Simulation summary

rVV10 gives MnP$_{2}$S$_{6}$V (C2) a cell volume per atom of 20.0 Å³/atom. PBEsol predicts that Si2GeSn (Cm) (+0.5% biaxial strain in the (001) plane) has a cell volume per atom of 24.1 Å³/atom. SevenNet-0 (machine-learned potential) predicts that Ga4P2AsSb (Amm2) (+1.5% uniaxial strain along [100]) has a cell volume per atom of 23.4 Å³/atom. r2SCAN+D3(BJ) predicts that Ca$_{2}$P (R$\bar{3}$m) (-1.5% biaxial strain in the (0001) plane) has a cell volume per atom of 33.5 Å³/atom. r2SCAN+D4 predicts that CsKSe (F-43m) has a cell volume per atom of 44.4 Å³/atom. WC predicts that BaI$_{3}$K (P4/mbm) has a cell volume per atom of 51.9 Å³/atom. vdW-DF-cx gives MoO$_{6}$W (P4/n) a cell volume per atom of 13.4 Å³/atom. PBEsol gives NNbO (I4$_{1}$md) (+3% biaxial strain in the (001) plane) a cell volume per atom of 13.2 Å³/atom. Experimentally, unstrained NNbO (P21/c) has a volume of 10.65 Å³/atom (diffraction). PBEsol predicts that BFeNi (Ima2) (at 8 GPa) has a cell volume per atom of 8.4 Å³/atom. PBE gives GeSi$_{10}$Sn (Cm) (-3% biaxial strain in the (100) plane) a cell volume per atom of 20.7 Å³/atom. r2SCAN predicts that TiWO4 (I-4m2) (-0.75% biaxial strain in the (001) plane) has a cell volume per atom of 10.8 Å³/atom. rigid-ion Morse (force field) gives zinc metasilicate (Imm2) (-1% biaxial strain in the (010) plane) a cell volume per atom of 9.0 Å³/atom. Experimentally, unstrained ZnSiO3 (C2/c) has a volume of 11.05 Å³/atom (diffraction). r2SCAN gives Nb3WO8 (P2/m) a cell volume per atom of 11.6 Å³/atom. MACE-MPA-0 (machine-learned potential) gives Co$_{5}$Pd$_{2}$Pt (P3m1) a cell volume per atom of 12.9 Å³/atom. rigid-ion Morse (force field) predicts that zinc silicate phase II has a cell volume per atom of 11.3 Å³/atom. Experimentally, Zn2SiO4 (R-3) has a volume of 12.46 Å³/atom (diffraction). PET-OMAD-S (machine-learned potential) gives GeSe$_{3}$Sn$_{2}$ (P$\bar{3}$m1) a cell volume per atom of 24.6 Å³/atom. PBEsol predicts that Au$_{4}$In$_{2}$Rb (I4/mcm) has a cell volume per atom of 23.0 Å³/atom. Experiment gives it a volume of 23.06 Å³/atom (293 K, diffraction). PBEsol predicts that titanium aluminum carbide 312 MAX phase (-2% biaxial strain in the (0001) plane) has a cell volume per atom of 12.1 Å³/atom. PET-OMat-S (machine-learned potential) predicts that Ba$_{3}$Si$_{8}$Sr (R32) (-1.6% biaxial strain in the (11-20) plane) has a cell volume per atom of 24.8 Å³/atom. PBEsol predicts that GeCO4 (C2) (at 7.5 GPa) has a cell volume per atom of 11.5 Å³/atom. r2SCAN predicts that ZrNb5CN5 (P3m1) (at 8 GPa) has a cell volume per atom of 10.8 Å³/atom. optB88-vdW gives C$_{2}$SiZr (P6$_{3}$mc) a cell volume per atom of 13.4 Å³/atom. PBE gives AsFe$_{3}$O$_{7}$ (R3m) (spins ferromagnetic) a cell volume per atom of 12.8 Å³/atom. PBE predicts that B$_{2}$MnMoRe (Pnnm) has a cell volume per atom of 10.5 Å³/atom.